Simulation summary

Formula, Space group, Case, Functional, Remark, Result, experiment
Sr2AlAsO6, Fm-3m, +1% uniaxial strain along [111], r2SCAN+D3(BJ)-ATM, without LO-TO splitting, top zone-centre optical mode 798 cm^-1, -
PbGe3, C2/m, -, LDA, -, average volume per atom 25 Å^3/atom, -
MgAgGaTe3, Cm, -, HSE06, -, average volume per atom 32 Å^3/atom, -
VWN2, P-6, -, PBEsol, -, DOS near E_F (about ±0.4 eV) 0.472 states/eV per atom; isotropic shear modulus μ (Hill approximation) 251.7 GPa; Young's modulus (Voigt–Reuss–Hill average) 618.8 GPa; elastic stiffness c11 711.6 GPa; elastic stiffness c12 187.7 GPa; elastic stiffness c13 187.9 GPa, -
scheelite-type YVO4, I41/a, -, PET-OMAD-S (machine-learned potential), -, isotropic shear modulus μ (Hill approximation) 62.67 GPa; Young's modulus (Voigt–Reuss–Hill average) 165.1 GPa; elastic stiffness c11 251.6 GPa; elastic stiffness c12 117.3 GPa; elastic stiffness c13 100.9 GPa; elastic stiffness c33 217.0 GPa, YVO4 (I41/amd): Young's modulus = 133 GPa
Al2MgS4, P-42m, -, HSE06, -, lowest zone-center optical phonon frequency (negative if imaginary) 137.2 cm^-1, -
LaCuS2, Pmma, -, PBEsol, -, average volume per atom 24 Å^3/atom, LaCuS2 (P21/c): volume = 20.70 Å³/atom (diffraction)
AlGa2PSb2, Imm2, -, HSE06, -, lowest zone-center optical phonon frequency (negative if imaginary) 63.34 cm^-1, -